{"compound": "intermetallic CoPd", "space_group": "Imma, no. 74", "method": "PBE", "density [g/cm³]": 10.31, "mean distance to the nearest neighbour [Å]": 2.650, "lattice constant a [Å]": 5.337, "lattice constant b [Å]": 7.536, "lattice constant c [Å]": 5.299}
{"compound": "cobalt nickel silicide (CoNi3Si8)", "space_group": "Pm-3m, no. 221", "method": "PBE", "energy of formation [eV/atom]": -0.4}
{"compound": "CuFPSn", "space_group": "P4/mmm, no. 123", "method": "PBEsol", "volume [Å³/atom]": 17}
{"compound": "ordered Sc0.5Al0.5N", "space_group": "R-3m, no. 166", "method": "PBEsol", "volume [Å³/atom]": 10}
{"compound": "B2NP", "space_group": "P-6m2", "method": "LDA", "remark": "doubtful", "shear modulus (Hill average) [GPa]": 48.41, "Young's modulus (Hill average) [GPa]": 124.8, "elastic constant C11 [GPa]": 479.1, "elastic constant C12 [GPa]": 249.2, "elastic constant C13 [GPa]": 1.75, "elastic constant C33 [GPa]": 33.39}
{"compound": "ordered Ga0.5Al0.5N", "space_group": "P3m1, no. 156", "method": "PBE", "remark": "doubtful: it includes the strain energy of another functional's geometry", "energy relative to the Pm order [meV/atom]": 4.852}
{"compound": "CSe8Si2Sn", "space_group": "P3m1, no. 156", "method": "PBEsol", "energy of formation [eV/atom]": 0.4}
{"compound": "copper zinc tin oxide (Cu2ZnSnO4)", "space_group": "P-3m1, no. 164", "system": "-2.4% biaxial strain parallel to (0001), zero out-of-plane strain", "method": "PBEsol", "spin polarisation near the Fermi level [%]": -39.84, "largest spin moment on one atom [μB]": 0.167, "energy relative to the unstrained cell [meV/atom]": 11.14, "mean in-plane stress, positive in tension [GPa]": -5.609}
{"compound": "indium gallium phosphide (In2GaP3)", "space_group": "P3m1, no. 156", "method": "PBE", "energy of formation [eV/atom]": -0.3}
{"compound": "rock-salt SrTe", "method": "PBE", "volume [Å³/atom]": 38}
{"compound": "potassium copper vanadium nitride (KCuVN2)", "space_group": "P-4m2, no. 115", "method": "LAK", "density of states within about 0.2 eV of the Fermi level [states/eV per atom]": 0.148, "spin polarisation near the Fermi level [%]": 99.98, "largest spin moment on one atom [μB]": 1.116}
{"compound": "tetrataenite (FeNi)", "system": "uniaxial strain ∥ [001]: +1.5%", "method": "PBE", "net moment [μB/atom]": 1.6, "experiment": "unstrained Fe0.5Ni0.5 (alloy, Fm-3m): saturation moment per atom 1.69 μB (experimental value quoted from Swartzendruber et al.)"}
{"compound": "bismuth iron aluminum oxide (Bi2FeAlO6)", "space_group": "P4/mmm, no. 123", "method": "CHGNet 0.3.0 (machine-learned potential)", "lowest optical phonon at the zone centre (negative if imaginary) [cm⁻¹]": -225.5}
{"compound": "MoS2Se2W", "space_group": "P3m1, no. 156", "system": "+1% (0001) biaxial strain", "method": "PBE+D3(BJ)", "strain normal to the (0001) plane [%]": -0.356}
{"compound": "lithium tantalum niobium oxide (Li2TaNbO6)", "space_group": "R3, no. 146", "system": "-1.5% (0001) biaxial strain", "method": "PBE", "strain normal to the (0001) plane [%]": 0.464}
{"compound": "intermetallic Sr2Pd5Cd5", "space_group": "P-6m2, no. 187", "system": "+2.4% (0001) biaxial strain", "method": "PBE", "volume [Å³/atom]": 23}
{"compound": "Ga3S2Se", "space_group": "C2/m, no. 12", "system": "+1.6% (010) biaxial strain", "method": "PBE+D3(BJ)", "hole mass (harmonic mean over directions) [m_e]": 0.358, "energy relative to the unstrained cell [meV/atom]": 2.473, "mean in-plane stress, positive in tension [GPa]": 1.061}
{"compound": "magnesium antimonide (Mg2Sb)", "space_group": "Fm-3m, no. 225", "method": "LDA", "density of states within about 0.2 eV of the Fermi level [states/eV per atom]": 0.645, "mean Fermi velocity [10⁵ m/s]": 6.995}
{"compound": "ordered Sn0.5Si0.5O2", "space_group": "P2, no. 3", "system": "uniaxial strain ∥ [010]: -0.75%", "method": "PBEsol", "lattice constant a [Å]": 5.755, "lattice constant b [Å]": 4.948, "lattice constant c [Å]": 9.334, "density [g/cm³]": 3.953, "mean distance to the nearest neighbour [Å]": 1.716, "shortest distance from Sn to its first shell of neighbours [Å]": 1.930}
{"compound": "ordered W0.25Mo0.75N", "space_group": "P-6m2, no. 187", "method": "r2SCAN", "density of states within about 0.4 eV of the Fermi level [states/eV per atom]": 0.377}
{"compound": "intermetallic RuCuHg2", "space_group": "P4/mmm, no. 123", "method": "BLYP", "density of states within about 0.2 eV of the Fermi level [states/eV per atom]": 0.758, "mean Fermi velocity [10⁵ m/s]": 3.865, "spin polarisation near the Fermi level [%]": -46.46, "largest spin moment on one atom [μB]": 0.969}
{"compound": "cadmium manganese zinc telluride (CdMn2ZnTe4)", "space_group": "Cm, no. 8", "system": "+1% (001) biaxial strain", "method": "MACE-MPA-0 (machine-learned potential)", "energy relative to the unstrained cell [meV/atom]": 0.983, "mean in-plane stress, positive in tension [GPa]": 0.478}
{"compound": "sodium gold fluoride (NaAuF4)", "space_group": "I4/mcm, no. 140", "system": "+1% (110) biaxial strain", "method": "PBE", "remark": "doubtful", "mean electron mass [m_e]": 2.68}
{"compound": "ordered Ge0.5Si0.5O2", "space_group": "P2, no. 3", "method": "rigid-ion Morse (force field)", "volume [Å³/atom]": 14}
{"compound": "zirconium tungsten aluminum carbide (ZrWAlC)", "space_group": "P-3m1, no. 164", "system": "P3m1 configuration, 17% heteroatomic pairs", "method": "PBEsol", "density of states within about 0.4 eV of the Fermi level [states/eV per atom]": 0.383, "energy relative to the P-6m2 order [meV/atom]": 3.152}
{"compound": "tin vanadium phosphide (Sn3V3P8)", "space_group": "P-6, no. 174", "system": "at 1 GPa", "method": "PBEsol", "volume [Å³/atom]": 21}
{"compound": "Mo3WS8", "space_group": "Imm2", "system": "+0.5% biaxial strain in the (010) plane", "method": "PBE+D3(BJ)", "volume [Å³/atom]": 17}
{"compound": "Sn3Si2GeO12", "space_group": "P2", "system": "at 10 GPa", "method": "PBE", "volume [Å³/atom]": 12}
{"compound": "ordered HfS0.25Se1.75", "space_group": "Cm, no. 8", "system": "+1.2% (100) biaxial strain", "method": "LAK", "hole mass (harmonic mean over directions) [m_e]": 0.461}
{"compound": "lutetium aluminum phosphide (LuAlP2)", "space_group": "P3m1, no. 156", "method": "PBEsol", "bulk modulus [GPa]": 68}
{"compound": "hafnium zirconium aluminum nitride (HfZr2Al2N5)", "space_group": "R-3m, no. 166", "method": "vdW-DF-cx", "volume [Å³/atom]": 11}
{"compound": "C2SiTa", "space_group": "P-4m2, no. 115", "method": "PBE", "resistivity times mean free path, ρλ (in the basal plane) [10⁻¹⁶ Ω m²]": 9.505, "resistivity times mean free path, ρλ (along c) [10⁻¹⁶ Ω m²]": 14.49, "shear modulus (Hill average) [GPa]": 62.24, "Young's modulus (Hill average) [GPa]": 168.6, "elastic constant C11 [GPa]": 344.6, "elastic constant C12 [GPa]": 89.15}